Calculated properties

According to PBEsol+DMFT, Re substituting for Co in hcp Co (space group P63/mmc) (1 in 36) has a largest lasting moment of a d shell in the paramagnet of 0.700 μB and a largest instantaneous moment of a d shell of 1.597 μB.
According to vdW-DF2, Cd substituting for Mg in BaCaMgAu₂ (space group I-4m2) (sublattice concentration 1/5) has a density of states within about 0.4 eV of the Fermi level of 0.622 states/eV per atom.
At the LDA level, Ti substituting for Co in cubic Laves phase NbCo₂ (sublattice concentration 1/16) (remark: doubtful: the average over energy may be far from the value at the Fermi level itself, and can even change the other way) shows a density of states within about 0.4 eV of the Fermi level of 1.375 states/eV per atom.
At the MACE-MPA-0 (machine-learned potential) level, a neutral Mg vacancy in MgScS2 (space group R-3m) (28-atom cell, from the pure elements) shows a formation energy of -0.38 eV.
According to DSH, a neutral Sn interstitial in BaVSnF₆ (space group P1) (27 atoms per supercell) (remark: doubtful) has a calculated widest gap near the Fermi level of 2.330 eV.
According to r2SCAN+SOC, Ga substituting for Al (12-fold site) in CoAl₄ (space group I4/mmm) (sublattice concentration 1/36) has a substitution energy of 0.14 eV.
At the LDA level, a neutral missing O atom (next to 4 Sc) in strontium scandate (space group Cmcm) (vs. pure elements, 42 atoms/cell) (remark: doubtful: it includes the strain energy of another functional's geometry) shows a formation energy of 7.27 eV.
At the r2SCAN level, a (110)-oriented surface of Sn₃Se₄ (space group C2/m) (3.8 Å thick layer) shows an electron affinity of 4.62 eV.
According to PBEsol+SOC, a (11-20)-oriented surface of SmTlSe₂ (space group R-3m) (4.2 Å thick layer) has a net magnetic moment of 1.25 μB per atom.
According to N12-SX, a (001) slab of scandium arsenide (approximately 14 Å thick, with Y on the outermost Sc sites) has a density of states within about 0.2 eV of the Fermi level of 0.076 states/eV per atom.
According to optB86b-vdW, a (11-20)-oriented surface of rubidium hydrogen sulfide (space group R3m) (12.9 Å thick layer) has a calculated smallest direct gap of 2.710 eV.
At the HSE06 level, Bi substituting for Te in SrAgTeF (space group P4/nmm) (sublattice concentration 1/8) (remark: doubtful) shows a net spin moment of the cell of 1 μB.
At the SevenNet-0 (machine-learned potential) level, Ga substituting for B in Ba₃Pt₇B₂ (space group C2/m) (sublattice concentration 1/6) shows a substitution energy of -0.58 eV.
At the SCAN+rVV10 level, Si substituting for P (site 4 of 5) in In4Al2NP5 (space group Pm) (1 in 10) (remark: doubtful: it includes the strain energy of another functional's geometry) shows a substitution energy of 2.01 eV.
At the r2SCAN+SOC level, copper germanide (space group Pm-3m) shows a density of states within about 0.2 eV of the Fermi level of 0.302 states/eV per atom and a mean Fermi velocity of 10.15 10⁵ m/s.
According to r2SCAN, Pb substituting for In in Pd₇In (space group Fm-3m) (sublattice concentration 1/4) has a lattice constant a of 7.920 Å, a mean distance from the doped site to its 12 nearest neighbours of 2.826 Å and a change in volume per atom of 0.722 %.
According to r2SCAN, a neutral Mo vacancy (next to 6 Mo and 2 W) in W5Mo3 (space group Pmm2) (32-atom cell) has a mean outward shift of the defect site's first shell of neighbours of -0.018 Å and a largest shift of a host atom of 0.031 Å.
At the r2SCAN level, a neutral missing Co atom (next to 4 B, 4 Co and 7 Fe) in Fe₅Co₃B₄ (space group Cm) (vs. pure elements, 36 atoms/cell) shows a formation energy of 1.91 eV.
According to MS-PBEl, a neutral O interstitial in SrPt₃Si₂ (space group P6₃/mmc) (36 atoms per supercell) (remark: doubtful) has a density of states within about 0.4 eV of the Fermi level of 0.408 states/eV per atom.
At the SCAN level, a (110)-oriented surface of rutile (titania) (13.0 Å thick layer) shows an ionization potential of 7.75 eV. As measured, it has an ionisation energy of 7.67 eV (single crystal, (110) face, UPS work function plus XPS valence-band edge).
At the HSE06 level, a (11-20)-oriented surface of HgIn₄P₄S (space group R3m) (8.3 Å thick layer) shows a surface energy of 0.56 J/m².
At the HSE06 level, Cd2HgS2Te (space group I-4m2) shows a formation energy of -0.51 eV per atom.
According to LDA, Re substituting for Mg in orthorhombic magnesium silicon nitride (space group Pna2₁) (doped with 25% rhenium) (remark: doubtful) has a net spin moment of the cell of 0.034 μB.
According to r2SCAN, NiBi₂O₆ (space group Pnnm) has a lattice constant a of 5.298 Å, a lattice constant b of 5.572 Å and a lattice constant c of 8.451 Å.